Simulation summary

compound, space group, system, functional, remark, result, measured
AuBi₄, No. 125, -, MACE-MPA-0 (machine-learned potential), without LO-TO splitting, highest zone-center phonon 82 cm⁻¹, -
Mn₂NCl, No. 156, using the Co₂NCl cell parameters, PBEsol, -, mean distance to the nearest neighbour 1.936 Å; mean distance from the Mn site to its first shell of neighbours 1.806 Å, -
MgSn5O6, Cm, -, SevenNet-l3i5+D3(BJ) (machine-learned potential), -, lowest optical phonon at the zone centre (negative if imaginary) 47.24 cm⁻¹, -
InAl₃O₆, No. 146, "R3 chemical order, 50% hetero-pairs", MACE-MPA-0 (machine-learned potential), -, volume 9.7 Å³ per atom, -
HfSi, P63/mmc, -, LDA, -, volume 19.0 Å³ per atom, HfSi (Pnma): volume = 16.97 Å³/atom (diffraction)
CuSn₈Sb, No. 21, -, PBE, doubtful, density of states within about 0.2 eV of the Fermi level 0.572 states/eV per atom, -
TiMoAl2, Pmmm, -, EAM (force field), without LO-TO splitting, highest zone-center phonon 276 cm⁻¹, -
GeSb₂Te₄, No. 160, -, rVV10, -, volume 32.8 Å³ per atom, -